First-principles data

tetragonal W₂Al [No. 139], on the lattice of V2Al
functional: GGA-PBEsol
remark: without LO-TO splitting
maximum zone-center phonon frequency (no LO-TO splitting): 389 cm⁻¹

trigonal Ga₂Al₂P₃Bi [No. 156]
functional: r²SCAN
V/N: 22.9 A^3/atom

trigonal SnPb₂SSe₂ [No. 164]
functional: HSE12s
theoretical band-gap energy: 0.36 eV

rhombohedral In₃Al₄P₇ [No. 160]
functional: GGA-PBEsol
ε_s: 11.8

AgCuZn4 [C2/m]
functional: LDA
theoretical band-gap energy: 0.00 eV

PdNi2Al [P4/mmm], at 2.5 GPa
functional: EAM (force field)
V/N: 13.2 A^3/atom

rhombohedral Ta₂W₄Mo [No. 166], -0.8% uniaxial strain along [0001]
functional: GGA-PBEsol
theoretical band-gap energy: 0.00 eV

triclinic AgSnI₃ [No. 1]
functional: WC
remark: doubtful
theoretical band-gap energy: 1.15 eV

orthorhombic CuP [No. 63], on the lattice of RuP
functional: HSE
theoretical band-gap energy: 0.00 eV

Mg2SbN [R-3m]
functional: optB86b-vdW
V/N: 16.8 A^3/atom

tetragonal Nb₃Cu₂ [No. 139], at 4 GPa
functional: r²SCAN
lattice constant a: 3.260 Å
c: 14.40 Å
D_calc: 8.810 g/cm^3
nearest-neighbor distance averaged over all atoms: 2.656 Å
first-shell ⟨d⟩ at the Nb site: 2.889 Å

monoclinic SrPbCdO₂ICl [No. 8], on the lattice of CaPbCdO2ICl
functional: r²SCAN
remark: without LO-TO splitting
maximum zone-center phonon frequency (no LO-TO splitting): 491 cm⁻¹

cubic Mg₄Zn₃CdIn₄ [No. 215]
functional: optB88-vdW
remark: doubtful: it includes the strain energy of another functional's geometry
energy of mixing ΔE_mix (reference states: MgZnIn and MgCdIn, both in space group F4̄3m): 1.689 meV atom⁻¹

tetragonal SrRu₂SiP [No. 107]
functional: r²SCAN
density of states N(E) averaged over approximately E_F ± 0.2 eV: 0.425 states/eV per atom
intraband plasma frequency ω_p (isotropic average): 4.079 eV
ħω_p,ab: 3.778 eV
ω_p ∥ c: 4.623 eV
directionally averaged resistivity–mean free path product: 16.12 10⁻¹⁶ Ω m²
resistivity–mean free path product in the basal plane: 18.39 10⁻¹⁶ Ω m²

rhombohedral BaAuGe₂ [No. 166]
functional: HSE
theoretical band-gap energy: 0.00 eV

monoclinic Sr₂Ca₂IBr₇ [No. 8]
functional: rev-vdW-DF2
formation energy: -2.31 eV atom⁻¹

BaPbSn2F8 [Imm2]
functional: SevenNet-0 (machine-learned potential)
formation energy: -2.67 eV atom⁻¹

CaPtCuGe2 [I-4m2]
functional: LAK
density of states N(E) averaged over approximately E_F ± 0.2 eV: 0.446 states/eV per atom

tetragonal LaCu₂Ge₂ [No. 139]
functional: GGA-PBEsol
lattice constant a: 4.176 Å
c: 10.08 Å
D_calc: 7.770 g/cm^3
nearest-neighbor distance averaged over all atoms: 2.592 Å
experiment: a = 4.265, c = 10.17 Å (CeAl2Ga2 type)

trigonal Cr₂MoVN₄ [No. 156], +2.4% biaxial strain in the (0001) plane, other dimensions held
functional: HSEsol+SOC
density of states N(E) averaged over approximately E_F ± 0.2 eV: 0.345 states/eV per atom
E_strained − E_unstrained: 26.32 meV atom⁻¹
mean biaxial stress (tension positive): 19.71 GPa

trigonal Mn₂NiPt₉ [No. 164], +2.4% biaxial strain in the (0001) plane
functional: r²SCAN
density of states N(E) averaged over approximately E_F ± 0.4 eV: 0.838 states/eV per atom
spin polarization P close to the Fermi level: -10.31 %
maximum atom-resolved spin moment: 4.179 μ_B
E_strained − E_unstrained: 19.23 meV atom⁻¹
mean biaxial stress (tension positive): 8.070 GPa

trigonal BaSrCa₂O₂S₂ [No. 156], on the lattice of BaSrCd2O2S2
functional: r²SCAN
lowest zone-centre optic mode frequency (negative when imaginary): 55.06 cm⁻¹
average ε_∞: 3.775
orientationally averaged refractive index in the long-wavelength limit: 1.943
refractive index difference n_e − n_o: -0.006

rhombohedral Ti₃C₂ [No. 166]
functional: HSE
theoretical band-gap energy: 0.00 eV

AlB2-type TaB₂
functional: GGA-PBEsol
phonon contribution to the basal-plane electrical resistivity at 300 K: 9.557 μΩ cm
ρ_c (phonon-limited, 300 K): 9.384 μΩ cm
electron-phonon coupling constant λ: 0.852
electron MFP at 300 K: 6.648 nm
experiment: resistivity 14 μΩ cm (295 K, handbook value), resistivity 14 μΩ cm (298 K, probably sintered sample)